DFT results

When triclinic Zn4SiGe3N8 in P1 is calculated with PBE+D3(BJ) (remark: doubtful: it includes the strain energy of another functional's geometry), the mixing enthalpy with respect to Pna21 ZnGeN2 and Pna21 ZnSiN2 is 4.417 meV per atom.
When a two-dimensional (2D) nanosheet of rhombohedral MoSTe in R3m (1-layer slab) is calculated with HSE06@PBE, the computed min. direct gap is 1.895 eV.
When a (100) slab of C54 titanium digermanide in Fddd (thickness t = 3.8 Å) is calculated with GGA-PBEsol, the γ_surf is 1.65 J/m^2.
When a neutral vacant antimony site (6-fold site) in a sheet of diantimony triselenide (Sb2Se3) (30-atom simulation cell, Se-rich chemical potentials) is calculated with GGA-PBE, the formation enthalpy is 1.98 eV.
We ran GGA-PBEsol on a neutral hydrogen interstitial defect in tetragonal dinickel boride (Ni2B) in I4/mcm (24-atom simulation cell) and found that its electronic density of states near the Fermi level (within about 0.4 eV) is 0.571 states/eV per atom.
When a (100) slab of tetragonal FeCoNi in I4mm (thickness t = 4.9 Å) is calculated with BLYP, the workfunction is 3.83 eV.
We ran GGA-PBE on a (11-20) slab of rhombohedral CoNiGe2Si2 in R-3m (thickness t = 3.9 Å) and found that its workfunction is 4.48 eV.
When tetragonal LiFeP in P4/nmm is calculated with GGA-PBE, the a is 3.691 Å and the c is 5.860 Å. In experiments on LiFeP (P4/nmm), a = 3.698 Å (tetragonal 111-type, 300 K, powder XRD).
When orthorhombic Fe2PtPd in Pmmm is calculated with SevenNet-0 (machine-learned potential), the bulk elastic modulus is 132 GPa.
When LiAg2Ga in Fm-3m is calculated with revPBE, the electronic density of states near the Fermi level (within about 0.2 eV) is 0.279 states/eV per atom and the mean Fermi velocity ⟨v_F⟩ is 11.92 10⁵ m/s.
We ran GGA-PBEsol on chalcopyrite CGSe in I-42d and found that its a is 5.580 Å and its c is 11.06 Å. In experiments on it, a = 5.614, c = 11.03 Å (chalcopyrite, 298 K).
We ran GGA-PBEsol on a substitutional cadmium impurity at the aluminum site (site 2 of 3) in monoclinic ordered Ga0.5Al0.5N in Cm (1 out of 9) and found that its a is 11.69 Å, its b lattice parameter is 3.167 Å, its c is 7.517 Å, its ⟨d_NN⟩ (dopant site, 4-fold coordination) is 2.165 Å and its ΔV_atom/V_atom is 2.406 %.
When a (001) slab of monoclinic ordered Ge0.8Si0.2 in C2/m (11.0 Å layer with hydrogen surface passivation) is calculated with LDA, the IP is 4.81 eV.
When the (001) surface of rock-salt YS in Fm-3m (8.3 Å film) is calculated with LDA (VWN), the electronic density of states near the Fermi level (within about 0.2 eV) is 0.350 states/eV per atom.
We ran HSE06@PBE on rock-salt NaCl and found that its computed band gap is 6.49 eV. In the lab, NaCl (Fm-3m) shows a band gap of 9.1 eV.
We ran HSE06@PBE on a two-dimensional (2D) nanosheet of monoclinic Sn3S2Se4 in Cm (2-layer slab) and found that its computed band gap is 1.35 eV.